DFT results

- ScHf2NbO8 [I-4m2], in the AlHf2NbO8 lattice: mBJ theoretical band gap 3.93 eV
- Ta11Cr [Cmmm], +0.8% biaxial strain in the (001) plane: SCAN+rVV10 theoretical band gap 0.00 eV
- Cd2STe [R3m], R3m order with 25% unlike pairs: BEEF-vdW (remark: doubtful: the gap is so narrow that the bands may be crossed or inverted) theoretical band gap 0.02 eV
- InGa3Al3Sb7 [R3m]: HSE theoretical band gap 0.73 eV
- Pb4H6Cl10Si4 [P-1]: HSE06+D3(BJ) theoretical band gap 2.95 eV
- silver indium sulfide [R-3m]: HISS+SOC theoretical band gap 1.31 eV [measured: AgInS2 (chalcopyrite, I-42d): band gap = 1.9 eV (direct, at unspecified low temperature, electroreflectance)]
- Ag2CuIn [P3m1]: r²SCAN theoretical band gap 0.00 eV
- Sn6S2PoTe3 [C2/m], +1.5% uniaxial strain along [010]: r²SCAN theoretical band gap 0.00 eV
- PbSnTe2 [P21/m]: AK13 theoretical band gap 0.82 eV
- Ca3LaPd4 [P4/mmm]: HSE theoretical band gap 0.00 eV
- Ti3NbMn4 [C2/m]: GGA-PBEsol theoretical band gap 0.00 eV
- TiB12 [Fm-3m], in the HfB12 lattice: DFT-LDA theoretical band gap 0.00 eV
- Pd2CuIn [P4/mmm], biaxially strained by +2% in the (110) plane, cell otherwise fixed: HSE theoretical band gap 0.00 eV
- C6H6O7 [P212121], pressurized to 1 GPa: HSE06+D3(BJ) theoretical band gap 6.23 eV
- W2CrSe4Te2 [P3m1], at 2 GPa: r²SCAN theoretical band gap 0.75 eV
- IrCo5Ag2 [Amm2]: HISS theoretical band gap 0.00 eV
- BaPbIrGe2 [I4mm]: vdW-DF2 theoretical band gap 0.00 eV
- Pt5PdCo6 [Immm], (001) in-plane biaxial strain of +2.4%: r²SCAN theoretical band gap 0.00 eV
- HfPdPb [F-43m]: GW (G0W0 from LDA) theoretical band gap 0.45 eV
- Ga4Se3S2 [C2/m]: HSE theoretical band gap 0.00 eV
- In3Al2PSb4 [C2], biaxially strained by +3% in the (001) plane, cell otherwise fixed: mTASK theoretical band gap 1.08 eV
- Mg2CdZnTe4 [Cm]: HSE theoretical band gap 2.37 eV
- Mg3SnSi2O8 [C2/m], (100) in-plane biaxial strain of -2%: evGW0@PBEsol theoretical band gap 3.87 eV
- tricobalt boride [I-42m]: HSE theoretical band gap 0.00 eV [measured: Co3B (Pnma): band gap = 0 eV (a metal, no gap)]
- LiCdI3 [C2/m]: r²SCAN+rVV10 theoretical band gap 3.00 eV
- Si4CSn3 [Cm], pressurized to 1.5 GPa: BEEF-vdW theoretical band gap 0.00 eV
- Al5PSb4 [I-4], pressurized to 3 GPa: PBEsol+D3(BJ) theoretical band gap 1.06 eV
- LuHgSn2 [P4/nmm]: HISS+SOC theoretical band gap 0.00 eV
- HfNiGa [P-62m]: HSE theoretical band gap 0.00 eV
- Ni7Ge [Fm-3m]: HSE theoretical band gap 0.00 eV
- SnSeO [P31]: HSE theoretical band gap 2.07 eV
- A15 trimolybdenum silicide, uniaxial [001] strain of -1.5%: GGA-PBEsol theoretical band gap 0.00 eV [measured: unstrained Mo3Si (Pm-3n): band gap = 0 eV (a metal, no gap)]